We ran r2SCAN+rVV10 on the (100) surface of CoYSrO4 (I4mm) (5.5 Å thick layer) and found that its density of states N(E) averaged over approximately E_F ± 0.2 eV is 0.500 states/eV per atom.

We ran PBE0 on an I dopant on a Se site (site 2 of 2) in Al4TeSe2S (P3m1) (1 of 8 replaced) (remark: doubtful: the run may have ended in a false, metastable or unconverged electronic or spin state) and found that its calculated widest gap in the density of states around E_F is 0.282 eV, its calculated energy of the lowest unoccupied state relative to the highest occupied state is 0.000 eV, its cell spin magnetic moment is 0.500 μB and its maximum spin magnetic moment on a single atom is 0.024 μB.

We ran GGA-PBEsol on the (11-20) surface of AlIn2P3 (P3m1) (4.1 Å thick layer) and found that its γ_surf is 0.62 J/m^2.

When an atomically thin sheet of alpha-germanium(II) selenide (2L) is calculated with r2SCAN meta-GGA, the calculated direct gap E_g,dir is 1.186 eV. In experiments on GeSe (Pnma), the smallest direct gap is 1.52 eV (nanostructure, 4 layers, diffuse reflectance).

We ran MACE-MPA-0 (machine-learned potential) on the (11-20) surface of SnSi2Ge3 (P3m1) (6.1 Å film, hydrogen-capped) and found that its surface energy γ relative to the bulk crystal and gas-phase H2 is 0.210 J/m^2.

When 3C-carborundum is calculated with optB88-vdW, the calculated E_gap is 1.54 eV. In experiments on it, the band gap is 2.3 eV.

We ran HSE06@PBE on a (001) slab of sodium tetrathiophosphate (thickness ≈ 14 Å, indices referred to the ordered cell, Te substituted for the outermost S) and found that its calculated direct gap E_g,dir is 2.568 eV.

When AgCuBr2 (R3m) is calculated with PBE+U, the CBM effective mass is 0.21 m₀.

When CuNiSb2 (P-3m1) is calculated with AM05, the volume per atom is 18.1 A^3/atom. As measured, it has a volume of 18.26 Å³/atom (diffraction).

We ran GGA-PBEsol on a Fe dopant on a Co site (site 2 of 2) in C14 Laves phase Co2Ta (dopant: Fe, 4.17%) (remark: doubtful) and found that its cell spin magnetic moment is 4.378 μB.

We ran GGA-PBE on the (010) surface of Nb3AsP2 (Imm2) (15.2 Å thick layer) and found that its mean NN distance is 2.516 Å, its slab thickness between the outermost nuclei is 13.87 Å and its shortest interatomic distance is 2.399 Å.

We ran GGA-PBEsol on O substituting for N (next to 6 Zr) in HfZr3N4 (Pm-3m) (1 in 16) and found that its density of states N(E) averaged over approximately E_F ± 0.4 eV is 0.307 states/eV per atom.